Computed values

LiAlO2 (P41212) was studied in GGA-PBEsol, where its longitudinal speed of sound equals 7.86 km/s, its transverse speed of sound equals 4.36 km/s and its Debye temperature equals 657 K. As measured, LiAlO2 (phase not stated) has a Debye temperature of 676 K (calorimetric, low-temperature heat capacity).
Within revPBE, LaFe4Sb12 (No. 204) is found to have a longitudinal speed of sound of 4.51 km/s, a transverse speed of sound of 2.68 km/s and a Debye temperature of 308 K. In the lab, LaFe4Sb12 (Im-3) shows a longitudinal speed of sound of 4.6 km/s (skutterudite, 298 K, 99% dense), a transverse speed of sound of 2.71 km/s (skutterudite, 298 K, 99% dense) and a Debye temperature of 315 K (skutterudite, 298 K, from elastic constants, 99% dense).
Within r2SCAN with independent particles and HSE06's gap, zinc-blende CuCl (F-43m) (on the r2SCAN structure) is found to have an electronic permittivity of 4.02. When it is measured, the electronic permittivity is 3.7.
Within rev-vdW-DF2, columbite-type nickel(II) niobate is found to have a spin moment of Ni of 1.51 μB.
vacancy-ordered double perovskite cesium tin(IV) bromide was studied in BLYP, where its volume equals 44.1 Å³ per atom.
Within an optimally tuned hybrid with spin-orbit coupling, NbBr5 (P-1) (on the r2SCAN+rVV10 structure) is found to have a computed least direct gap of 3.11 eV.
K2Cd(CN)4 (Fd-3m) was studied in r2SCANh, where its bulk modulus equals 17 GPa.
Within BEEF-vdW, baddeleyite (zirconium oxide) is found to have a lattice constant a of 5.198 Å, a lattice constant b of 5.255 Å, a lattice constant c of 5.397 Å and a cell angle β of 99.35 degrees. In experiments on it, a = 5.147, b = 5.205, c = 5.319 Å (powder XRD, on the paper's own axes).
Within r2SCAN+D4, Li3NiCoMnO6 (No. 5) is found to have a lattice constant a of 4.940 Å, a lattice constant b of 8.525 Å, a lattice constant c of 4.980 Å and a cell angle β of 109.42 degrees.
Within r2SCAN meta-GGA, TmPO4 (I41/amd) is found to have a bulk modulus of 164 GPa. When TmPO4 (I41/amd) is measured, the bulk modulus is 144 GPa (zircon, 300 K, high-pressure XRD).
platinum was studied in MS2, where its spin moment of Pt equals 0.00 μB.
hexagonal InGaO3 (P63/mmc) was studied in rev-vdW-DF2, where its computed band gap equals 1.42 eV. Experimentally, InGaO3 (β-Ga2O3 type, C2/m) has a band gap of 3.3 eV (approximate).
Within OFR2, Heusler Ni2NbGa is found to have a formation energy of -0.36 eV per atom.
Tl4CdI6 (P4/mnc) was studied in HSE06 hybrid DFT, where its volume equals 40.3 Å³ per atom. In experiments on it, the volume is 37.12 Å³/atom (diffraction).
monteponite (cadmium(II) oxide) was studied in LAK, where its volume equals 13.6 Å³ per atom. Experiment gives it a volume of 12.94 Å³/atom (diffraction).
Within HSE06 hybrid DFT, cubanite (CuFe2S3) (No. 62) (remark: in its own antiferromagnetic order) is found to have a magnetic moment of 0.00 μB per atom.